Computed values

Calculations on monoclinic AuCu2Al [P21/m] with EAM (force field) (remark: without LO-TO splitting) yield a highest-frequency Γ mode without LO–TO splitting of 280 cm⁻¹.
With PET-OMAD-S (machine-learned potential), we obtain for Zr4N5 [I4/m] (-0.8% biaxial strain in the (001) plane) an E_strain of 1.740 meV per atom and a direction-averaged in-plane stress σip (positive for tension) of -2.753 GPa.
With optB86b-vdW, we obtain for orthorhombic Pb2CdS2Se [Imm2] an average electron effective mass of 0.18 mₑ.
Experiment gives Cs2KCrF6 (Fm-3m) a = 9.004 Å (diffraction). With r²SCAN, we obtain for cubic Cs2KCrF6 [Fm-3m] a ρ_calc of 4.306 g/cm^3, a mean nearest-neighbor separation of 2.243 angstrom, an a of 8.989 angstrom and a Cr-site bond length averaged over the 6 nearest neighbours of 1.925 angstrom.
In the lab, YN (Fm-3m) shows a volume of 14.50 Å³/atom (diffraction). With PET-OMAD-S (machine-learned potential), we obtain for rock-salt YN [Fm-3m] a volume of 14.3 A^3/atom.
With GGA-PBEsol, we obtain for trigonal TaNb2MoCo8 [P3m1] a polycrystalline shear wave velocity of 3.218 km/s and a Debye temperature from elastic wave velocities of 467.1 K.
Calculations on Ta3Nb [Cmcm] with LAK (remark: doubtful: it includes the strain energy of another functional's geometry) yield an enthalpy of formation of 0.03 eV/atom.
Experiment gives ScNbO4 (P2/c) an optical gap of 4.8 eV (from a fit with excitons, not a Tauc plot, at room temperature, by diffuse reflectance, on a powder). With LDA, we obtain for tetragonal ScNbO4 (scandium orthoniobate) [P-4m2] a computed smallest valence-to-conduction band gap at the same k-point of 1.963 eV.
Calculations on monoclinic Ag9Cu [C2/m] with EAM (force field) yield a volume of 16.6 A^3/atom.
With rVV10, we obtain for cubic He (helium) [Fm-3m] (at a pressure of 4.5 GPa) (remark: doubtful: two programs disagree under rVV10) a volume of 8.2 A^3/atom.
With r²SCAN, we obtain for monoclinic TiPtCo2 [P21/m] a magnetization M of 0.68 Bohr magnetons per atom.
With PET-OMat-S (machine-learned potential), we obtain for Ru2AgCu5 [P3m1] (remark: without LO-TO splitting) a highest-frequency Γ mode without LO–TO splitting of 243 cm⁻¹.
With r²SCAN, we obtain for orthorhombic Zr3TiHf2Ge4 [Amm2] a volume of 18.7 A^3/atom.
Calculations on Co2AlGe [Fm-3m] with PET-OMat-S (machine-learned potential) (remark: without LO-TO splitting) yield a highest-frequency Γ mode without LO–TO splitting of 310 cm⁻¹.
With rev-vdW-DF2, we obtain for rhombohedral Ba2BiNbO6 [R3] an enthalpy of formation of -2.62 eV/atom.
Calculations on orthorhombic ScTaPd6 [Cmmm] with optPBE-vdW (remark: doubtful: it includes the strain energy of another functional's geometry) yield an energy relative to the P4/mmm ordering of 0.621 meV per atom.